{"compound": "Pt2S4Se2Sn", "space_group": "P3m1", "method": "rev-vdW-DF2", "atomic volume [Å3/atom]": 20.7}
{"compound": "AgCuGa2SeTe3", "space_group": "Cm", "method": "r²SCAN", "atomic volume [Å3/atom]": 27.5}
{"compound": "AuBa2Ca", "space_group": "Pmmn", "system": "biaxial ε_∥ = -2.4%, (100) plane", "method": "PBEsol", "atomic volume [Å3/atom]": 40.5}
{"compound": "Bi2GeO5", "space_group": "Cmc21", "system": "biaxial ε_∥ = +1%, (100) plane", "measured": "unstrained Bi2GeO5 (Cmc21): volume = 14.46 Å³/atom (diffraction)", "method": "PBEsol", "atomic volume [Å3/atom]": 14.6}
{"compound": "L12 Pd3Ti", "measured": "volume = 13.94 Å³/atom (diffraction)", "method": "SevenNet-l3i5 (machine-learned potential)", "atomic volume [Å3/atom]": 15.2}
{"compound": "EuLaMn2O6", "space_group": "P4/mmm", "method": "PBEsol", "atomic volume [Å3/atom]": 11.1}
{"compound": "GeNb3O6", "space_group": "P6322", "system": "biaxial ε_∥ = +0.8%, (0001) plane", "method": "SevenNet-l3i5 (machine-learned potential)", "atomic volume [Å3/atom]": 14.0}
{"compound": "ordered Mo0.5W0.5Ge2", "space_group": "Cmmm", "system": "P = 4 GPa", "method": "r²SCAN", "atomic volume [Å3/atom]": 14.7}
{"compound": "CrLaRuSi2", "space_group": "I-4m2", "method": "PBEsol", "atomic volume [Å3/atom]": 17.3}
{"compound": "C20H8N2S4", "space_group": "P21", "measured": "volume = 12.16 Å³/atom (298 K, diffraction)", "method": "PET-OMAD-S+D3(BJ) (machine-learned potential)", "atomic volume [Å3/atom]": 11.3}
{"compound": "LiNaSSe3V2", "space_group": "C2/m", "system": "biaxial ε_∥ = +1.5%, (001) plane", "method": "MACE-MPA-0 (machine-learned potential)", "atomic volume [Å3/atom]": 19.0}
{"compound": "OsIn3", "space_group": "P42/mnm", "method": "SevenNet-0 (machine-learned potential)", "atomic volume [Å3/atom]": 23.2}
{"compound": "Ag3FeGa2S5Se", "space_group": "P1", "method": "PET-OMat-S (machine-learned potential)", "atomic volume [Å3/atom]": 22.4}
{"compound": "ordered GaSb0.5P0.5", "space_group": "Pmc21", "method": "PBEsol", "atomic volume [Å3/atom]": 24.0}
{"compound": "BeCd3S4", "space_group": "I-42m", "system": "-1% axial strain in the [110] direction", "method": "PBEsol", "atomic volume [Å3/atom]": 21.4}
{"compound": "CdHg2MgSe4", "space_group": "P3m1", "system": "biaxial ε_∥ = -2%, (0001) plane", "method": "r²SCAN", "atomic volume [Å3/atom]": 28.0}
{"compound": "SrCaIrPtSn4", "space_group": "Amm2", "system": "+1% biaxial strain in the (001) plane", "method": "PBEsol", "atomic volume [Å3/atom]": 23.3}
{"compound": "Ba3Sc2HfO9", "space_group": "P-3m1", "system": "-0.5% biaxial strain in the (0001) plane", "method": "SevenNet-0 (machine-learned potential)", "atomic volume [Å3/atom]": 14.9}
{"compound": "In2Ga5P5Sb2", "space_group": "R3m", "system": "at 1.5 GPa", "method": "r²SCAN", "atomic volume [Å3/atom]": 23.7}
{"compound": "BiCuIn8Ni2", "space_group": "P422", "method": "optPBE-vdW", "atomic volume [Å3/atom]": 22.8}
{"compound": "Al3As2CuS2", "space_group": "P-4m2", "method": "HSE06", "atomic volume [Å3/atom]": 20.7}
{"compound": "AsC2SeY4", "space_group": "P2/m", "method": "PBEsol", "atomic volume [Å3/atom]": 19.5}
{"compound": "AgCu2In5", "space_group": "Cm", "system": "biaxial ε_∥ = -2.4%, (001) plane", "method": "PBEsol", "atomic volume [Å3/atom]": 19.8}
{"compound": "AgCd2AlSe4", "space_group": "Cm", "system": "+3% uniaxial strain along [100]", "method": "PET-OMat-S (machine-learned potential)", "atomic volume [Å3/atom]": 27.9}